DFT results

We ran DFT (PBEsol) on mercury tungstate (No. 63) (remark: doubtful: two programs disagree under PBEsol) and found that its total energy with respect to the I41/a structure is -26.84 meV per atom.

When the Pr-Ag-Al compound PrAgAl<sub>3</sub> (No. 107) is calculated with DFT (PBEsol), the spin polarisation near the Fermi level is 81.89 % and the maximum local spin moment is 2.092 μB.

When LuNi7O12 (Im-3) is calculated with DFT (r2SCAN), the electronic density of states near the Fermi level (within about 0.4 eV) is 0.327 states/eV per atom, the spin polarisation near the Fermi level is -7.96 % and the maximum local spin moment is 0.953 μB.

We ran PET-OMat-S (machine-learned potential) on Eu<sub>2</sub>H<sub>3</sub>Cl (No. 164) and found that its average volume per atom is 16.0 Å^3/atom.

When RePtS<sub>3</sub>Se (No. 156) (on the lattice of TaPtS3Se) is calculated with DFT-LDA, the electronic density of states near the Fermi level (within about 0.2 eV) is 0.721 states/eV per atom, the spin polarisation near the Fermi level is 29.30 % and the maximum local spin moment is 0.535 μB.

When RbTiPO<sub>5</sub> (No. 33) is calculated with LDA+U, the theoretical E<sub>gap</sub> is 3.63 eV. Experiment gives RbTiPO5 (Pna21) an optical gap of 3.22 eV (along c, polarized transmission).

When the Cu-Ni-Sn compound Cu<sub>2</sub>Ni<sub>3</sub>Sn<sub>2</sub> (No. 12) (-0.75% biaxial strain in the (001) plane) is calculated with DFT (PBEsol), the average volume per atom is 15.3 Å^3/atom.

We ran DFT (r2SCAN) on Pt2Ru2GeSi3 (Pm) (on the lattice of Pt2Ni2GeSi3) and found that its theoretical E<sub>gap</sub> is 0.00 eV.

When SnIrSSe<sub>3</sub> (No. 6) is calculated with BEEF-vdW, the average volume per atom is 23.1 Å^3/atom.

When the indium aluminum tungsten selenide InAlWSe<sub>6</sub> (No. 163) is calculated with DFT-LDA, the electronic density of states near the Fermi level (within about 0.4 eV) is 0.491 states/eV per atom.

When InAl<sub>2</sub>BN<sub>4</sub> (No. 8) is calculated with HSE06@PBE, the theoretical E<sub>g</sub>^dir is 3.282 eV.

We ran DFT (r2SCAN) on the copper silver bismuth fluoride CuAgBiF<sub>8</sub> (No. 8) (-2.25% uniaxial strain along [100]) and found that its net magnetic moment μ is 0.09 μ_B/atom.

When Tl<sub>2</sub>SeCl<sub>4</sub>Br<sub>2</sub> (No. 139) (+3% biaxial strain in the (001) plane) is calculated with SCAN, the hole effective mass (harmonic mean over directions) is 1.762 m_0.

We ran DFT (r2SCAN) on the Pd-Pt-In compound Pd<sub>2</sub>Pt<sub>6</sub>In (No. 44) (+2.25% biaxial strain in the (100) plane, other dimensions held) and found that its mean nearest-neighbour distance is 2.813 angstrom, its shortest In–X distance (X in the first shell) is 2.823 angstrom and its distance from In to its farthest first-shell neighbor is 2.902 angstrom.

When scheelite-type strontium molybdate (at 4 GPa) is calculated with DSH, the theoretical E<sub>gap</sub> is 6.87 eV.

We ran HSE06+D3 on GaAlS3 (Cmc21) (-2.25% biaxial strain in the (010) plane) and found that its theoretical E<sub>gap</sub> is 3.70 eV.

When the Hf-Mn-Ni compound HfMn<sub>2</sub>Ni<sub>9</sub> (No. 123) is calculated with r2SCAN+rVV10 (remark: doubtful: it includes the strain energy of another functional's geometry), the formation energy from the elements is -0.28 eV per atom.

We ran DFT (PBEsol) on the hafnium cobalt nickel silicide HfCoNiSi<sub>2</sub> (No. 66) (+2.4% biaxial strain in the (001) plane) and found that its electronic density of states near the Fermi level (within about 0.2 eV) is 0.621 states/eV per atom, its strain energy is 17.86 meV per atom and its mean in-plane stress (negative in compression) is 8.880 GPa.

We ran PET-OMAD-S (machine-learned potential) on B2 CoGa (+2.4% uniaxial strain along [001]) and found that its strain energy is 0.830 meV per atom and its uniaxial normal stress (compression negative) is 0.693 GPa.

When KPrO2 (R-3m) is calculated with DFT (PBEsol), the net magnetic moment μ is 0.50 μ_B/atom.

We ran DFT (r2SCAN) on scandium tantalate (No. 88) (at 20 GPa) and found that its CBM effective mass is 1.70 m_0.

When the Co-Ni compound Co<sub>5</sub>Ni<sub>4</sub> (No. 139) is calculated with DFT (PBEsol), the net magnetic moment μ is 1.18 μ_B/atom.

When the Co-Cu-Bi compound CoCuBi (No. 216) is calculated with DFT (PBEsol), the net magnetic moment μ is 0.26 μ_B/atom.

When the lead mercury telluride Pb<sub>3</sub>HgTe<sub>4</sub> (No. 123) is calculated with DFT (PBEsol), the formation energy from the elements is -0.26 eV per atom.

We ran DFT (PBEsol) on the magnesium vanadium oxide MgVO<sub>3</sub> (No. 63) (+0.8% biaxial strain in the (100) plane) and found that its average volume per atom is 14.0 Å^3/atom. In the lab, unstrained MgVO3 (Cmmm) shows a volume of 13.88 Å³/atom (diffraction).

When Li<sub>2</sub>CdGeSe<sub>3</sub>Te (No. 8) is calculated with TASK (remark: doubtful), the CBM effective mass is 0.37 m_0.

We ran v2-sregTM on the Fe-Co-Pt compound FeCoPt<sub>2</sub> (No. 123) (on the lattice of MoCoPt2) and found that its electronic density of states near the Fermi level (within about 0.2 eV) is 0.439 states/eV per atom, its average v<sub>F</sub> is 5.569 10⁵ m/s, its spin polarisation near the Fermi level is -14.17 % and its maximum local spin moment is 3.149 μB.

When MgZn<sub>4</sub>S<sub>2</sub>Se<sub>3</sub> (No. 160) is calculated with PET-OMat-S (machine-learned potential), the minimum optical phonon frequency ω<sub>min</sub> at the Γ point (imaginary modes negative) is 34.99 1/cm.

We ran DFT (PBEsol) on the Cr-Fe compound CrFe<sub>3</sub> (No. 59) (remark: without LO-TO splitting) and found that its maximum zone-center phonon frequency (no LO-TO splitting) is 308 1/cm.

We ran r2SCAN+D3(BJ) on C<sub>4</sub>H<sub>5</sub>N<sub>3</sub>O<sub>5</sub> (No. 2) (at 2 GPa) and found that its average volume per atom is 8.6 Å^3/atom. Experiment gives C4H5N3O5 (P-1) at ambient pressure a volume of 9.84 Å³/atom (170 K, diffraction).

When hafnium diselenide (No. 194) is calculated with r2SCAN+D3(BJ), the G<sub>Hill</sub> is 19.65 GPa, the Hill-averaged Young's modulus is 50.28 GPa, the total energy with respect to the Pnma structure is -60.35 meV per atom and the ν<sub>VRH</sub> is 0.279.

When the tantalum tungsten sulfide TaWS<sub>5</sub> (No. 15) (at 4.5 GPa) is calculated with DFT-LDA, the electronic density of states near the Fermi level (within about 0.4 eV) is 0.528 states/eV per atom.